Formula & Symmetry & Case & expt. & Method & Remark & Result \\
\hline
rhombohedral ordered InP$_{0.5}$Sb$_{0.5}$ & R3m & - & - & SevenNet-l3i5 (machine-learned potential) & - & elastic constant C44 17.11 GPa \\
IrSi & Pm-3m & - & IrSi (Pnma): volume = 13.99 Å³/atom (diffraction) & PW91 & - & volume 13.6 Å³ per atom \\
Ti$_{2}$AlC MAX phase & - & - & - & r2SCAN & - & formation energy -0.82 eV per atom \\
Cd2Be2S3Se & Pmm2 & - & - & B3LYP & - & calculated band gap 3.01 eV \\
orthorhombic ordered Cd$_{0.25}$Hg$_{0.75}$S$_{0.75}$Se$_{0.25}$ & Amm2 & - & - & PBE & - & volume 27.6 Å³ per atom \\
tetragonal La$_{2}$AlRuO$_{6}$ (lanthanum aluminum ruthenium oxide) & P4/mmm & - & - & MACE-MPA-0 (machine-learned potential) & - & formation energy -2.78 eV per atom \\
monoclinic ordered In$_{0.25}$Ga$_{0.75}$P$_{0.25}$As$_{0.75}$ & Pm & - & - & SevenNet-l3i5 (machine-learned potential) & - & formation energy -0.32 eV per atom \\
cubic BaZrO$_{3}$ & - & same cell size and shape as SrZrO$_{3}$ & unstrained BaZrO3 (cubic perovskite, Pm-3m): smallest direct gap = 4.89 eV (UV-visible transmittance) & PBEsol & - & calculated smallest direct gap 3.388 eV \\
rhombohedral ordered SnZr$_{0.5}$Ti$_{0.5}$O$_{3}$ & R3m & - & - & PBE & - & calculated band gap 2.13 eV \\
tetragonal KFe$_{2}$P$_{2}$ (potassium iron phosphide) & I4/mmm & - & - & PBEsol & doubtful & density of states within about 0.2 eV of the Fermi level 0.725 states/eV per atom \\
rhombohedral ordered ScGa$_{0.5}$Al$_{0.5}$S$_{3}$ & R3 & - & - & PBEsol & - & hole mass (harmonic mean over directions) 0.393 m_e \\
tetragonal La$_{2}$CoTiO$_{6}$ (lanthanum cobalt titanium oxide) & P4/mmm & - & La2CoTiO6 (P21/c): ordered moment = 2.88 μB (for Co, 1.5 K, neutron powder diffraction) & RPBE & doubtful & largest spin moment on one atom 0.637 μB \\